Simulation summary

DFT-r2SCAN run on ScPtCuIn in #216 finished: mass density = 10.26 g/cm3, nearest-neighbor distance averaged over all atoms = 2.802 Å, cell length a = 6.471 Å, avg. NN distance at the Cu site (8 neighbors) = 2.802 Å
r2SCAN+D4 run on Al4AsSb3 in #25 finished: electron effective mass = 0.23 m_0
SCAN+rVV10 run on TaInSe2 in #187 finished: V/N = 23.3 Å³ per atom
r2SCAN50 run on chalcopyrite-type CuPN2 finished: theoretical band gap Eg = 6.57 eV
DFT-HSE06 run on CaMgH2N2 in #58 finished: average nearest-neighbor distance around Ca (CN = 4) = 2.331 Å
vdW-DF-C09 run on AsSeCl in #156, +3% biaxial strain in the (0001) plane (remark: without LO-TO splitting) finished: highest Γ-point phonon frequency = 266 cm⁻¹
DFT-PBEsol run on CdO (cadmium oxide) in #156 finished: V/N = 16.1 Å³ per atom; vs experiment: CdO (Fm-3m): volume 12.94 Å³/atom (diffraction)
DFT-PBEsol run on Mg6Ga3SiGe2 in #5 finished: theoretical band gap Eg = 0.00 eV